DFT results

Formula  Symmetry  System  Theory  Remark  Result  experiment
LiBiTeSe  R3m, rhombohedral  -  HSE06 with spin-orbit coupling  -  calculated band gap 0.63 eV  -
Hf₃Zr₃O₁₀Se₂  Pc, monoclinic  -  HSE  -  calculated least direct gap 2.39 eV  -
praseodymium scandium gallium oxide Pr₂ScGaO₆  P2₁/c, monoclinic  V_{O}⁰ defect  r²SCAN  4f moments left out  change of the net moment by a vacancy 0.00 μB  -
Y₇MoSi₈O₂₈  P1, triclinic  -  r²SCAN  the magnetic order is undecided  largest atomic moment 1.72 μB; magnetisation 0.06 T; lead of parallel spins over the best other order 0.0 meV per magnetic atom  -
InGaTeO6  P321  -  r²SCAN  -  density 6.64 g/cm³; energy above competing phases -1 meV/atom; cohesive energy 4.36 eV/atom  -
lanthanum silver antimonide La₅Ag₂Sb  I4/mcm, tetragonal  compare: mixture  RPBE against the same mixture relaxed again  -  energy in RPBE above the mixture of its competing phases 33 meV per atom  -
Cu6Ga6Te5Se7  P1  -  r2SCAN+rVV10  -  net moment 0.00 μB/atom  -
La₈O₈NS₂F  P2/m, monoclinic  (112̄) face  r²SCAN  -  semilocal ionisation energy 4.02 eV; semilocal electron affinity 1.57 eV  -
Ta-Ni compound Ta₈Ni₂₃  P4̄m2, tetragonal  nonmagnetic calculation  r²SCAN  -  volume 12.3 Å³/atom  -
BaAgCuGeS₄  C2, monoclinic  -  r²SCAN  -  energy of formation -0.94 eV/atom  -
K₃SbO₄  P2/c, monoclinic  -  HSE  -  calculated least direct gap 3.85 eV  -
titanium tin oxide Ti₂SnO₆  P4₂/mnm, tetragonal  V_{O} defect  the study of a defect (r2SCAN, against HSE06's band edges)  -  mid-gap formation energy of an O vacancy at the oxygen-poor limit -0.32 eV  -
ScTi2O5  Cc  -  r2SCAN+U  -  shear modulus 86 GPa; Young's modulus 224 GPa  -
platinum thallium antimonide PtTlSb  F4̄3m, cubic  -  r2SCAN+rVV10  -  volume 23.5 Å³/atom  -
calcium zinc titanium oxide Ca₂ZnTiO₅  Pnma, orthorhombic  -  r2SCAN+rVV10  -  shear modulus 62 GPa; Young's modulus 164 GPa  -
chromium titanium oxide CrTi₂O₅  P1̄, triclinic  -  r2SCAN+U  -  volume 10.6 Å³/atom  CrTi2O5 (C2/c): volume 10.37 Å³/atom (diffraction)
AlSiTe  R3̄m, rhombohedral  -  r2SCAN+rVV10  -  density 3.73 g/cm³; energy above competing phases 2 meV/atom; cohesive energy 3.98 eV/atom  -
Ti2TaC2As2  P-3m1  -  r²SCAN  -  density 7.83 g/cm³; energy above competing phases 140 meV/atom; cohesive energy 6.16 eV/atom; states at Fermi level 0.45 per eV per atom  -
magnesium cadmium phosphide MgCd₂P₂  P3̄m1, trigonal  -  r2SCAN+rVV10  -  net moment 0.00 μB/atom  -
titanium tantalum gold nitride TiTaAuN  P6₃mc, hexagonal  -  r²SCAN  -  volume 13.8 Å³/atom  -
MgB₂C₂  R3̄c, rhombohedral  -  HSE  -  bulk modulus in HSE06 163 GPa; shear modulus in HSE06 105 GPa; Young's modulus in HSE06 259 GPa  -
BaSrGaSbO₆  F4̄3m, cubic  -  r2SCAN+rVV10  -  bulk modulus 170 GPa  -
orthorhombic BTO  -  -  r²SCAN  -  volume 13.0 Å³/atom  volume 12.87 Å³/atom (diffraction)
copper cadmium aluminum telluride CuCdAlTe₃  Cm, monoclinic  (010) face  r2SCAN+rVV10  -  ionization energy 5.08 eV  -
Ca2MnCr2VO8  Pc  -  r2SCAN+U  -  net moment 0.00 μB/atom  -
copper indium molybdenum oxide CuInMo₂O₈  C2/m, monoclinic  -  r²SCAN  -  volume 15.9 Å³/atom  CuInMo2O8 (C2/c): volume 11.46 Å³/atom (diffraction)
thorium tantalum nitride ThTaN₃  R3c, rhombohedral  -  r²SCAN  -  density 11.39 g/cm³; cohesive energy 7.35 eV/atom  -
gold titanium tungsten oxide Au₂TiWO₆  C2, monoclinic  (201̄) face, on: cation  r2SCAN+U  with the H2O split  adsorption energy of H2O on a metal or metalloid ion -1.50 eV; adsorption energy of H2O on a metal or metalloid ion less that of NH3 -0.04 eV  -
nickel gallium silicide Ni₂GaSi  P2₁/m, monoclinic  (001) face, nonmagnetic calculation  GGA-PBEsol  -  surface energy 1.69 J/m2  -
francium mercury oxide Fr₂HgO₂  I4/mmm, tetragonal  -  r2SCAN+rVV10  -  energy of formation -1.13 eV/atom  -
Ag3NbS4  P-43m  (110) surface  r2SCAN+rVV10  -  surface energy 0.55 J/m2  -
LaMgSiO4F  C2/c  -  r2SCAN+rVV10  -  energy of formation -3.56 eV/atom  -